At the LDA level, orthorhombic PbLaAgSeTe2 (Cmcm, #63) (remark: without LO-TO splitting) shows an ω_max(Γ) of 157 cm⁻¹.

According to PET-OMat-S (machine-learned potential), tetragonal MgCdGe2As4 (I-4, #82) has a bulk elastic modulus of 50 GPa.

When NaO (P-62m) is measured, the volume is 12.40 Å³/atom (diffraction). At the SCAN level, hexagonal NaO (P-6m2, #187) shows a cell volume per atom of 12.2 A^3/atom.

At the r²SCAN level, tetragonal Hf4GaPb (I422, #97) (remark: without LO-TO splitting) shows an ω_max(Γ) of 239 cm⁻¹.

At the PBEsol level, hexagonal CSi3 (P-6m2, #187) ((0001) in-plane biaxial strain of +0.75%) (remark: without LO-TO splitting) shows an ω_max(Γ) of 744 cm⁻¹.

At the PBEsol level, tetragonal BeHg2Zn2Se5 (I-4m2, #119) (remark: without LO-TO splitting) shows an ω_max(Γ) of 468 cm⁻¹.

At the PET-MAD-S 1.6+D3(BJ) (machine-learned potential) level, monoclinic Hg3ZnTe4 (Pm, #6) (remark: without LO-TO splitting) shows an ω_max(Γ) of 177 cm⁻¹.

According to r2SCAN+rVV10, orthorhombic Co4HfNbSi4 (Cmmm, #65) has a cell volume per atom of 12.7 A^3/atom.

According to HSE06, monoclinic RbKAgAs (P2_1/m, #11) has a ΔHf of -0.43 eV atom⁻¹.

At the r²SCAN level, trigonal TiTaWRu3 (P3m1, #156) shows a computed bandgap of 0.00 eV.

At the PBEsol level, hexagonal Sc2SbS (P-6m2, #187) shows a θD^el of 375.3 K.

At the PBEsol level, cubic Hf3TaAs (Pm-3m, #221) shows a VRH Poisson's ratio of 0.307, an aggregate compressional wave velocity VP of 4.182 km s⁻¹, a polycrystalline shear wave velocity of 2.208 km s⁻¹ and a θD^el of 260.0 K.

At the PBEsol level, tetragonal TiMo4Al3 (I4/mmm, #139) shows a lowest zone-center optical phonon frequency (negative if imaginary) of 95.63 cm⁻¹.

At the PBEsol level, monoclinic Ga2BAlN3P (Pm, #6) shows a cell volume per atom of 11.4 A^3/atom.

At the r²SCAN level, cubic CaMgSi (F-43m, #216) shows a lowest zone-center optical phonon frequency (negative if imaginary) of 229.8 cm⁻¹, a direction-averaged lattice contribution to the thermal conductivity at 300 K of 5.957 W/mK and an average κL at 300 K (isotopically pure) of 6.063 W/mK.

According to LDA, orthorhombic CsTlTaSI5 (Imm2, #44) (remark: doubtful: the cell and its end members may not have kept one structure) has a mixing enthalpy with respect to I4mm Cs2TaSI5 and I4mm Tl2TaSI5 of 3.639 meV atom⁻¹.